Task: estimate the GGA-PBEsol result for Zr<sub>3</sub>CN<sub>2</sub> in Immm.
Answer: volume 12.1 Å³/atom

Task: estimate the PBE+D3(BJ) result for SbGaSe<sub>2</sub>Te in R3m.
Answer: lattice constant a 3.994 Å, lattice constant c 27.75 Å, density 6.197 g/cm³ and mean distance to the nearest neighbour 2.765 Å

Q: What does PBE+D3(BJ) give for MoReSn2S8 in P3m1?
A: The formation energy is -0.38 eV/atom.

Task: estimate the GGA-PBE result for CrMnO<sub>3</sub> in R-3.
Answer: net magnetic moment 0.20 μB/atom

Q: What does HSE06@PBE give for SrZrO3 in Amm2?
A: The theoretical smallest direct gap is 5.729 eV.

In experiments on unstrained Pb7Bi4Se13 (C2/m), the volume is 28.43 Å³/atom (100 K, diffraction).
Q: What does PET-OMAD-S (machine-learned potential) give for Pb7Bi4Se13 in C2/m (+0.5% uniaxial strain along [100])?
A: The volume is 28.6 Å³/atom.

Q: What does r²SCAN give for InAl<sub>2</sub>NAs<sub>2</sub> in I-4m2?
A: The theoretical band gap is 0.00 eV.

Q: What does r²SCAN give for Zn<sub>2</sub>PH in P-6m2 (on the lattice of Zn2PF)?
A: The mean distance to the nearest neighbour is 2.334 Å and the mean distance from the H site to its 5 nearest neighbours is 2.340 Å.

Task: estimate the GGA-PBEsol result for Sb2FeGaO6 in R3 (-3% biaxial strain in the (0001) plane).
Answer: largest spin moment on one atom 3.901 μB and mean in-plane stress, positive in tension -9.337 GPa

Task: estimate the r²SCAN result for wurtzite AlN in P63mc.
Answer: lowest optical phonon at the zone centre (negative if imaginary) 249.5 cm⁻¹

Q: What does GGA-PBEsol give for HfZrO<sub>4</sub> in I-4m2?
A: The lowest optical phonon at the zone centre (negative if imaginary) is 127.1 cm⁻¹, the mean electronic relative permittivity is 4.308, the long-wavelength refractive index (mean over directions) is 2.075 and the birefringence (extraordinary less ordinary index) is -0.036.

Task: estimate the vdW-DF-cx result for CdSnO<sub>2</sub> in P4mm (remark: doubtful: it relaxed to a cell whose proportions differ from the given one's by over 8%).
Answer: volume 16.8 Å³/atom